With r2SCAN+D3(BJ), we obtain for Sn$_{3}$TeS$_{2}$Se$_{3}$ in P3m1 (with the lattice vectors of Pt$_{3}$TeS$_{2}$Se$_{3}$) a near-Fermi-level density of states (DOS, window half-width ≈ 0.2 eV) of 0.137 states/eV per atom.
Calculations on Cs$_{2}$NaCdF$_{6}$ in Fm-3m with WC yield a near-Fermi-level density of states (DOS, window half-width ≈ 0.2 eV) of 0.857 states/eV per atom.
Calculations on PdCu$_{3}$ in Cmcm with DFT (PBEsol) yield an average volume per atom of 12 A^3/atom. When PdCu3 (P4/mmm) is measured, the volume is 12.50 Å³/atom (diffraction).
With DFT-LDA, we obtain for HPbSeCl in C2/m (under biaxial strain of -1.5% in the (001) plane) a theoretical E$_{g}$^dir of 1.696 eV.
With r2SCAN-L, we obtain for BaSr$_{2}$SnN in P4/mmm an average volume per atom of 30 A^3/atom.
With r2SCAN meta-GGA, we obtain for Ag$_{2}$CdSiS$_{4}$ in I-42m an average volume per atom of 22 A^3/atom.
Calculations on Li$_{5}$HBr$_{3}$F in Cm with RS-DDH yield a theoretical E$_{g}$^dir of 6.904 eV.
With r2SCAN meta-GGA, we obtain for YRhAu2 in I4/mmm a heat of formation of -0.7 eV atom⁻¹.
With DFT (PBEsol), we obtain for La$_{4}$O$_{4}$TeS in Cmmm a heat of formation of -3.1 eV atom⁻¹.
Calculations on Ta3AlC2 in P63/mmc (at 16 GPa) with DFT-LDA yield a near-Fermi-level density of states (DOS, window half-width ≈ 0.4 eV) of 0.163 states/eV per atom.
Calculations on ordered AlP$_{0.6}$As$_{0.4}$ in R3m (under biaxial strain of -1.2% in the (0001) plane) with PET-OMat-S (machine-learned potential) yield an average volume per atom of 22 A^3/atom.
With r2SCAN meta-GGA, we obtain for Cu2Al2SeSTe2 in C2 (-1.5% uniaxial strain along [010]) (remark: doubtful) an average high-frequency dielectric constant of 7.639 and a static refractive index n(0) averaged over directions of 2.764.
Calculations on ordered W$_{0.75}$Mo$_{0.25}$ in P4/nmm (with the lattice vectors of Ta$_{3}$Mo) with DFT-LDA yield a theoretical band-gap energy of 0.0 eV.
With DFT (PBEsol), we obtain for Li3H3I2ClBr3 in Cm (+0.5% biaxial strain in the (001) plane) an energy difference ΔE with respect to the unstrained lattice of 0.095 meV/atom and an average of the two in-plane principal stresses (tension taken as positive) of 0.118 GPa.
Calculations on Ta2W2CN3 in Pmm2 with r2SCAN meta-GGA yield an electron-phonon coupling constant λ of 0.698 and an electron mean free path at 300 K of 5.360 nm.
Calculations on ordered HgS$_{0.5}$Se$_{0.5}$ in Pmn2$_{1}$ with PET-OMat-S (machine-learned potential) (remark: without LO-TO splitting) yield a highest optical phonon frequency at Γ of 237 cm^-1.
Calculations on AuAg$_{4}$In in Pm with r2SCAN meta-GGA yield a theoretical band-gap energy of 0.0 eV.
Calculations on Sc$_{2}$PC in R-3m with N12 yield a near-Fermi-level density of states (DOS, window half-width ≈ 0.2 eV) of 0.336 states/eV per atom, an average Fermi velocity of 6.034 10⁵ m/s, a direction-averaged Drude plasma frequency of 4.955 eV, a Drude plasma frequency for light polarized in the basal plane of 5.785 eV, a c-axis Drude plasma frequency of 2.598 eV and a bulk resistivity × MFP, directional mean of 13.28 10⁻¹⁶ Ω m².
With RPA@r2SCAN, we obtain for HfSi in Fm-3m a heat of formation of -0.5 eV atom⁻¹. When HfSi (Pnma) is measured, the formation enthalpy is -34 kcal/mol (298 K, listed as formation energy).
Calculations on K2MgH3F in Immm (at 1.5 GPa) with r2SCAN meta-GGA (remark: without LO-TO splitting) yield a highest optical phonon frequency at Γ of 1315 cm^-1.
Calculations on RuRh$_{2}$Al$_{3}$ in P4/mmm with DFT (PBEsol) yield a lowest Γ-point phonon frequency excluding acoustic modes (imaginary reported as negative) of 121.4 cm^-1.
With WC, we obtain for AuCu$_{5}$Al$_{2}$ in I4/mmm a near-Fermi-level density of states (DOS, window half-width ≈ 0.2 eV) of 0.317 states/eV per atom.
With DFT (PBEsol), we obtain for Ca2MgS3 in Immm an isotropic aggregate V$_{S}$ of 4.000 km s⁻¹ and a Debye temperature from elastic constants of 480.3 K.
With HSE06 hybrid DFT, we obtain for MoInO$_{4}$ in Cmmm a lowest Γ-point phonon frequency excluding acoustic modes (imaginary reported as negative) of -65.78 cm^-1.